DFT-PBEsol predicts that LaLuV2O8 in I-4m2 has a mean atomic volume of 14 A^3/atom.

DFT-PBEsol predicts that In2Cu3 in R-3m has a mean atomic volume of 17 A^3/atom.

DFT-r2SCAN gives Ba2NiLi3Si2 in P3m1 a mean atomic volume of 23 A^3/atom.

DFT-r2SCAN gives ZnSeO4 in I4_1/a a mean atomic volume of 12 A^3/atom.

DFT-r2SCAN gives NaErO2 in I4_1/amd a mean atomic volume of 13 A^3/atom. When NaErO2 (C2/c) is measured, the volume is 13.45 Å³/atom (diffraction).

r2SCAN+D4 gives CO2-III in Cmce a mean atomic volume of 14 A^3/atom. In the lab, CO2 (Pa-3) shows a volume of 14.82 Å³/atom (150 K, diffraction).

GAM predicts that FeVAs2O8F2 in P-1 has a mean atomic volume of 13 A^3/atom.

vdW-DF-cx gives cubic BaNbO3 (under 6 GPa pressure) a mean atomic volume of 13 A^3/atom. Experiment gives BaNbO3 (Pm-3m) at ambient pressure a volume of 13.18 Å³/atom (diffraction).